DFT results

- Sc3InAl2N6 (C2): LDA mean electron effective mass 0.47 electron masses
- Ga$_2$CaSe$_4$ (No. 82): LDA elastic constant C33 30.36 GPa, elastic constant C44 18.82 GPa, Poisson's ratio (Hill average) 0.279, longitudinal speed of sound in a polycrystal 3.421 km/s, transverse speed of sound in a polycrystal 1.895 km/s, elastic Debye temperature 215.9 K
- ordered PbTe$_{0.25}$Se$_{0.75}$ (No. 221), uniaxial [111] strain of -1.2%: GFN1-xTB (tight binding) lowest optical phonon at the zone centre (negative if imaginary) -64.11 cm⁻¹
- Al$_7$Pt (No. 65): LDA (remark: doubtful: the k-mesh, or the interpolation on it, may be too coarse) density of states within about 0.2 eV of the Fermi level 0.360 states/eV per atom
- ordered Ta$_{0.5}$Nb$_{0.5}$MoAl$_6$ (No. 47): r²SCAN longest distance from Mo to its first shell of neighbours 2.870 Å
- NbP (No. 109): r²SCAN bulk modulus 192 GPa [observed: bulk modulus = 207 GPa (synchrotron XRD in a diamond anvil cell)]
- ordered Zn$_{0.5}$Cd$_{0.5}$Se$_{0.5}$Te$_{0.5}$ (No. 156): GGA-PBEsol volume 28.1 Å³ per atom
- B1 PbSe, (001) plane strained biaxially by -1%: GW (G0W0@LDA) calculated smallest direct gap 0.361 eV [observed: unstrained PbSe (rocksalt, Fm-3m): smallest direct gap = 0.29 eV (300 K)]